PBE+U run on VTi3Li2O8 [P63mc, no. 186] finished: a = 5.948 Å, lattice parameter c = 9.782 Å
PBE+U run on Cu2MoV3O8 [C2/m, no. 12] finished: a = 10.59 Å, lattice parameter b = 6.045 Å, lattice parameter c = 6.114 Å, β (conventional cell) = 125.0 °
r²SCAN run on cubic strontium stannate [Pm-3m, no. 221], under an applied pressure of 5 GPa finished: a = 4.029 Å, ρ = 6.457 g/cm3, ⟨dNN⟩ = 2.181 Å, min. Sr–1NN distance = 2.849 Å, longest Sr–neighbour distance in the first coordination sphere = 2.849 Å, relative volume change = -2.765 % [expt.: SrSnO3 (orthorhombic, Pnma) at ambient pressure: density 6.56 g/cm³ (powder, X-ray density)]
r²SCAN run on NiAs-type nickel antimonide, under uniaxial strain of -1% in the [0001] direction finished: a = 3.937 Å, lattice parameter c = 5.079 Å, ρ = 8.791 g/cm3, ⟨dNN⟩ = 2.571 Å, min. Sb–1NN distance = 2.604 Å, longest Sb–neighbour distance in the first coordination sphere = 2.604 Å [expt.: unstrained NiSb (NiAs type (B8), P63/mmc): a = 3.942, c = 5.155 Å (50 at.% Sb); unstrained NiSb (breithauptite, niccolite type, P63/mmc): density 8.639 g/cm³ (298 K, X-ray diffraction)]
PBE run on Pt3CoHf2Si4 [P-4m2, no. 115], biaxial ε∥ = +1.5%, (001) plane finished: a = 3.963 Å, lattice parameter c = 9.961 Å, ρ = 11.82 g/cm3, ⟨dNN⟩ = 2.466 Å, min. Hf–1NN distance = 3.003 Å, longest Hf–neighbour distance in the first coordination sphere = 3.270 Å
r²SCAN run on In3As2Sb [Imm2, no. 44] finished: a = 4.432 Å, lattice parameter b = 13.28 Å, lattice parameter c = 6.246 Å, ρ = 5.563 g/cm3, ⟨dNN⟩ = 2.675 Å
PBEsol run on WZrC2 [P-6m2, no. 187], biaxial ε∥ = -2%, (0001) plane finished: a = 2.974 Å, lattice parameter c = 5.824 Å, ρ = 11.14 g/cm3, ⟨dNN⟩ = 2.211 Å, min. Zr–1NN distance = 2.338 Å, longest Zr–neighbour distance in the first coordination sphere = 2.338 Å
PBE run on CoAgCu6 [P4/mmm], -2% biaxial strain in the (001) plane finished: a = 3.630 Å, lattice parameter c = 7.513 Å, ρ = 9.191 g/cm3, ⟨dNN⟩ = 2.544 Å, min. Ag–1NN distance = 2.567 Å, longest Ag–neighbour distance in the first coordination sphere = 2.690 Å
PBEsol run on monoclinic zirconia [P21/c, no. 14], under an applied pressure of 7.5 GPa finished: a = 5.020 Å, lattice parameter b = 5.216 Å, lattice parameter c = 5.125 Å, ρ = 6.161 g/cm3, ⟨dNN⟩ = 2.056 Å, mean distance d_avg of the 7 nearest atoms from the Zr site = 2.133 Å [expt.: ZrO2 (P21/c): a = 5.147, b = 5.204, c = 5.313 Å (X-ray powder diffraction, on the paper's own axes); ZrO2 (baddeleyite, P21/c) at ambient pressure: density 5.826 g/cm³]
PBE run on Zn3P2O8 [C2/c, no. 15] finished: a = 8.347 Å, lattice parameter b = 5.663 Å, lattice parameter c = 15.62 Å, ρ = 3.586 g/cm3, ⟨dNN⟩ = 1.636 Å, β (conventional cell) = 104.4 ° [expt.: a = 8.14, b = 5.63, c = 15.04 Å (on the paper's own axes), density 3.83 g/cm³ (monoclinic)]
r²SCAN+D3(BJ) run on ordered SnS1.5Se0.5 [Cm, no. 8], under an applied pressure of 3 GPa finished: a = 23.66 Å, lattice parameter b = 3.662 Å, lattice parameter c = 6.336 Å, ρ = 5.179 g/cm3, ⟨dNN⟩ = 2.574 Å, min. Se–1NN distance = 2.660 Å
PBEsol run on Co2Rh2Ru2TiTa [Pmmm, no. 47] finished: a = 3.689 Å, lattice parameter b = 3.782 Å, lattice parameter c = 7.540 Å, ρ = 11.91 g/cm3, ⟨dNN⟩ = 2.625 Å, min. Ta–1NN distance = 2.642 Å
r²SCAN run on CuCaP [P63/mmc, no. 194], biaxial ε∥ = +0.5%, (0001) plane finished: a = 4.034 Å, lattice parameter c = 7.873 Å, ρ = 4.029 g/cm3, ⟨dNN⟩ = 2.569 Å, min. Ca–1NN distance = 3.049 Å, longest Ca–neighbour distance in the first coordination sphere = 3.049 Å [expt.: unstrained CuCaP (P63/mmc): a = 4.055 Å (X-ray diffraction)]
PBEsol run on Ba2LiInO4 [P4/mmm] finished: a = 4.175 Å, lattice parameter c = 8.131 Å, ρ = 5.393 g/cm3, ⟨dNN⟩ = 2.138 Å
PBE run on ordered Sn0.25Si0.75O2 [Pmm2, no. 25], under uniaxial strain of +1% in the [001] direction finished: a = 6.195 Å, lattice parameter b = 6.204 Å, lattice parameter c = 5.740 Å, ρ = 4.983 g/cm3, ⟨dNN⟩ = 1.819 Å, min. Si–1NN distance = 1.718 Å
PBE run on ordered InAs0.625Sb0.375 [Pm, no. 6], biaxial ε∥ = -1.5%, (100) plane finished: a = 9.110 Å, lattice parameter b = 4.430 Å, lattice parameter c = 12.50 Å, ρ = 5.457 g/cm3, ⟨dNN⟩ = 2.700 Å, min. In–1NN distance = 2.654 Å